wurtzite cadmium selenide (P6_3mc), -1% (0001) biaxial strain by PET-OMat-S (machine-learned potential) => Tr(κ_L)/3 at room temperature 8.250 W/(m·K), lattice thermal conductivity perpendicular to the c axis at room temperature 7.546 W/(m·K), c-axis κ_lat at room temperature 9.657 W/(m·K), average κ_L at room temperature (isotopically pure) 8.441 W/(m·K) [expt.: unstrained CdSe (hexagonal, point group 6mm, P63mc): thermal conductivity = 6.2 W/(m K) (single crystal, in the basal plane, 293 K), thermal conductivity = 6.9 W/(m K) (single crystal, along c, 293 K); unstrained CdSe (wurtzite, P63mc): thermal conductivity = 6.2 W/(m K) (single crystal)]
AlB2-type magnesium diboride by revPBE+D3(BJ) => DOS within ~0.2 eV of E_F 0.225 states/eV per atom, mean Fermi velocity ⟨v_F⟩ 8.633 10⁵ m/s
zinc-blende cadmium sulfide (F-43m) by PET-OMAD-S (machine-learned potential) => isotropic Poisson ratio (VRH) 0.373, polycrystalline longitudinal sound velocity 4.119 km s⁻¹, polycrystalline shear wave velocity 1.853 km s⁻¹, Debye characteristic temperature from elastic data 213.5 K [expt.: CdS (P63mc): Poisson's ratio = 0.364 (isotropic average of measured elastic constants), longitudinal speed of sound = 4.5 km/s (300 K); CdS (hexagonal, class 6mm, P63mc): transverse speed of sound = 1800 m/s (piezoelectrically stiffened shear mode v4D); CdS (wurtzite, P63mc): Debye temperature = 219.32 K (from elastic constants)]
barium antimonate (BaSb2O6) (P-31m) by DFT (PBEsol) => crystallographic density D_x 5.587 g/cm^3, average distance from each atom to its closest neighbor 2.085 Å, cell length a 5.335 Å, c-axis length 5.750 Å, average Ba-site bond length (6 nearest neighbors) 2.689 Å [expt.: a = 5.304, c = 5.76 Å (lower of two quoted experimental values)]
In2AgNi (Fm-3m) by DFT (PBEsol) => volume 17.1 Å³/atom
WV (Pm-3m) by DFT (PBEsol) => bulk modulus 265 GPa
YPt5 (P6/mmm) by DFT (PBEsol) => volume 17.7 Å³/atom
hcp ruthenium, pressure: 3 GPa by GFN1-xTB (tight binding) (remark: without LO-TO splitting) => highest-frequency Γ mode without LO–TO splitting 213 cm-1